1. Hg2Zn2S3Te (P3m1): PET-OMat-S (machine-learned potential) bulk modulus B0 49 GPa
2. LiAgIn2S4 (lithium silver indium sulfide) (I-4): PET-OMat-S (machine-learned potential) bulk modulus B0 43 GPa
3. intermetallic KZnBi (P4/nmm): SevenNet-0 (machine-learned potential) bulk modulus B0 19 GPa
4. intermetallic W2NbAl9 (P-1): MACE-MPA-0 (machine-learned potential) (remark: doubtful) bulk modulus B0 159 GPa
5. HfTiMoN3 (P3m1): PET-OMat-S (machine-learned potential) bulk modulus B0 252 GPa
6. alpha-cristobalite SiO2 (P41212): r²SCAN bulk modulus B0 15 GPa [experiment: bulk modulus = 16.4 GPa (α-cristobalite, 298 K, adiabatic)]
7. Cu3In2GaSe6 (copper indium gallium selenide) (P-4m2): SevenNet-0 (machine-learned potential) bulk modulus B0 52 GPa
8. CdAc4HgGe2 (cadmium actinium mercury germanide) (R-3m): PET-OMat-S (machine-learned potential) bulk modulus B0 46 GPa
9. ZrO2 (P42/nmc): r²SCAN bulk modulus B0 190 GPa [experiment: ZrO2 (P21/c): bulk modulus = 187 GPa (single crystal, average of single-crystal elastic constants from Brillouin scattering)]
10. fergusonite LuTaO4 (C2/c): PET-OMAD-S (machine-learned potential) bulk modulus B0 138 GPa
11. Zn6S3Te2Se (P31m): PET-OMAD-S (machine-learned potential) bulk modulus B0 62 GPa
12. Hg3SSeTe (P3m1): PET-OMat-S+D3(BJ) (machine-learned potential) bulk modulus B0 45 GPa